{"formula": "W2SnMoS6Se2", "case": "nanosheet", "xc": "r²SCAN", "density of states N(E) averaged over approximately E_F ± 0.4 eV [states/eV per atom]": 0.348}
{"formula": "MgCd2ZnCo2O6", "sg": "No. 8", "xc": "PET-OMat-S (machine-learned potential)", "polycrystalline shear modulus in the Voigt-Reuss-Hill approximation [GPa]": 28.68, "VRH Young's modulus [GPa]": 79.15, "ω_max(Γ) of the simulation cell [cm⁻¹]": 542.0, "ΔE_mix vs. Cm MgCd2Zn3O6 and Cm MgCd2Co3O6 [meV atom⁻¹]": -0.162}
{"formula": "(010) Ga3AlN3P surface", "sg": "No. 8", "case": "8.3 Å thin film", "xc": "r²SCAN", "⟨d_NN⟩ [Å]": 1.942, "extent of the slab's atomic coordinates along the surface normal [Å]": 7.979, "minimum atomic pair distance r_min [Å]": 1.817}
{"formula": "fluorite CdF2", "sg": "Fm-3m", "case": "(111) surface, 12.5 Å film", "xc": "HSE06@PBE", "calculated E_gap [eV]": 5.21, "observed": "bulk CdF2 (Fm-3m): band gap = 7.8 eV (an indirect gap, at an unstated temperature)"}
{"formula": "BiSbSeTe2", "sg": "No. 6", "case": "nanosheet, thickness 1 layer", "xc": "r²SCAN", "remark": "doubtful", "ionisation energy [eV]": 5.19}
{"formula": "HfNbN2", "sg": "C2/m", "case": "(010) surface, 7.7 Å film", "xc": "PBEsol", "E_vac − E_F [eV]": 3.99}
{"formula": "Pb3O4", "sg": "P42/mbc", "xc": "PBE", "calculated largest eigenvalue gap in the neighborhood of the Fermi level [eV]": 1.210, "calculated energy gap between occupied and unoccupied states [eV]": 1.210, "observed": "band gap = 2.1 eV (powder, optical)"}
{"formula": "MgZnF4", "sg": "I41md", "xc": "r²SCAN", "ε_∞ (isotropic average)": 2.172, "direction-averaged n(0)": 1.474, "birefringence (n_e − n_o)": 0.021, "observed": "MgZnF4 (phase not stated): refractive index = 1.4 (single crystal, at 589 nm, in the basal plane)"}